When PtAl2 (Fm-3m) (on the lattice of PtIn2) is calculated with DFT-PBE, the N(E) within ~0.2 eV of EF is 0.475 states/eV per atom, the mean carrier speed at the Fermi energy is 8.989 10⁵ m/s, the Hill shear modulus is 26.16 GPa, the VRH-averaged elastic modulus E is 58.59 GPa, the elastic constant C11 is 55.16 GPa and the elastic constant C12 is 10.95 GPa.
We ran PET-OMAD-S (machine-learned potential) on MoN3Zr2 (P-3m1, no. 164) ((0001) in-plane biaxial strain of -1%) and found that its elastic strain energy is 2.986 meV per atom and its ⟨σ∥⟩ (tension positive) is -3.978 GPa.
We ran GFN1-xTB (tight binding) on 2H-AsIn ((11-20) in-plane biaxial strain of -1%) and found that its cell volume per atom is 27.9 Å³ per atom. Measurements on unstrained AsIn (F-43m) find a volume of 27.79 Å³/atom (diffraction).
When BiSbTe3 (Cc, no. 9) is calculated with DFT-PBE, the heat of formation is -0.07 eV per atom.
We ran DFT-PBEsol on HfO8TiV2 (Pm, no. 6) ((001) in-plane biaxial strain of -2%) and found that its cell volume per atom is 16.4 Å³ per atom.
We ran DFT-PBEsol on InNaO2 (R-3m, no. 166) (uniaxial [11-20] strain of +2%) and found that its c is 16.32 Å, its volumetric mass density is 5.604 g/cm³, its average nearest-neighbor distance is 2.253 Å, its shortest In–X distance (X in the first shell) is 2.197 Å, its longest In bond length in the first coordination shell is 2.227 Å and its average transverse strain is -0.502 %. When unstrained InNaO2 (CsCl2I type, R-3m) is measured, a = 3.235, c = 16.35 Å.
When a sheet of BiSbSeTe2 (+4% biaxial strain in its plane) is calculated with RPBE (remark: doubtful), the ionization potential is 5.39 eV.
When Ga2CuIn (P4/mmm) is calculated with DFT-PBEsol, the N(E) within ~0.2 eV of EF is 0.416 states/eV per atom, the mean carrier speed at the Fermi energy is 12.05 10⁵ m/s, the Hill shear modulus is 3.53 GPa, the VRH-averaged elastic modulus E is 10.40 GPa, the elastic constant C11 is 90.89 GPa and the elastic constant C12 is 55.07 GPa.
When Sn8S3Se3Te2 (Pm) (+3% uniaxial strain along [100], other dimensions held) is calculated with HSE06@PBE, the computed energy band gap is 0.82 eV.
When Hg2S2SeZn (P3m1, no. 156) (uniaxial [1-100] strain of -3%) is calculated with DFT-PBE, the average transverse strain is 1.013 %.
When cinnabar-type HgSe (P3221, no. 154) is calculated with DFT-PBEsol, the bulk modulus B is 32 GPa. Experimentally, HgSe (zinc blende, F-43m) has a bulk modulus of 51.6 GPa (high-pressure elastic constant measurement).
When Nb2Si4TaTi (Pmm2, no. 25) is calculated with DFT-PBEsol (remark: doubtful: it includes the strain energy of another functional's geometry), the heat of formation is -0.43 eV per atom.
When CdHfIn2O6 (P-6m2, no. 187) is calculated with DFT-r2SCAN, the computed energy band gap is 0.00 eV.
We ran DFT-r2SCAN on Sr7MnIr2O12 (R32) and found that its net spin moment is 0.31 Bohr magnetons per atom.
We ran rigid-ion Morse (force field) on ilmenite-type O3TiZn (uniaxial [11-20] strain of +1.6%) and found that its cell volume per atom is 10.4 Å³ per atom.
We ran r²SCAN+D3(BJ) on GaIn3S2Se2 (R3m, no. 160) (+2.4% (0001) biaxial strain, out-of-plane dimension fixed) and found that its elastic strain energy is 9.454 meV per atom and its ⟨σ∥⟩ (tension positive) is 2.314 GPa.